Computed values

Compound; Space group; System; Functional; Remark; Result; experimental value
Pb5SnTe6; P2/m, no. 10; S replacing Te (site 2 of 4), on 1 of 12 sublattice sites; HSE06; doubtful: it includes the strain energy of another functional's geometry; substitutional energy 0.02 eV; -
MoNiAl10; R-3, no. 148; Li replacing Ni, on 1 of 4 sublattice sites; PBEsol; -; average DOS within approximately ±0.4 eV of the Fermi level 0.479 states/eV per atom; -
24R-SiC; R3m; Ga substituting for Si (site 3 of 8), 12.5% Ga; HSE06; -; theoretical HOMO-LUMO gap 0.000 eV; -
Sc3PdGa5; P31m, no. 157; -; LDA; -; average DOS within approximately ±0.4 eV of the Fermi level 0.306 states/eV per atom; -
HfVO4; C2/m, no. 12; (100) face, 6.0 Å thick film; HSE06; -; "mean nearest-neighbor separation 1.842 angstrom; vertical distance between the film's topmost and bottommost nuclei 4.371 angstrom; separation of the closest pair of atoms 1.687 angstrom"; -
CuAl2O4 spinel; -; -; TASK; -; "average DOS within approximately ±0.4 eV of the Fermi level 0.430 states/eV per atom; spin polarisation of the electronic states near the Fermi level -98.09 %; largest local magnetic moment (spin contribution) 0.677 Bohr magnetons"; -
Zr5Sb3; P63/mcm, no. 193; -; PBEsol; -; average DOS within approximately ±0.4 eV of the Fermi level 0.865 states/eV per atom; -
Hf3Ti5Ru2; P1; -; PBEsol; -; "average DOS within approximately ±0.4 eV of the Fermi level 1.136 states/eV per atom; ΔH_mix relative to Ti4Ru (I4/m) and Hf4Ru (I4/m) 29.28 meV/atom"; -
La6BiAs3Te2; P-1, no. 2; K replacing La (next to 3 As, 2 Bi and 1 Te), on 1 of 18 sublattice sites; PBEsol; -; substitutional energy 2.30 eV; -
Ca3Ni2Zn2Sb4; P-3m1, no. 164; Cu replacing Zn, on 1 of 6 sublattice sites; optPBE-vdW; doubtful: it includes the strain energy of another functional's geometry; substitutional energy 0.31 eV; -
Mg4Nb2O9; P-3c1, no. 165; -; PBEsol; -; formation energy per atom -2.86 eV atom⁻¹; formation enthalpy -4424 kJ/mol (powder, DSC heat of reaction of MgO with Nb2O5)
HfRuPtSi2; I-4m2, no. 119; (100) face, 7.9 Å thick film; HISS+SOC; -; theoretical E_g 0.00 eV; -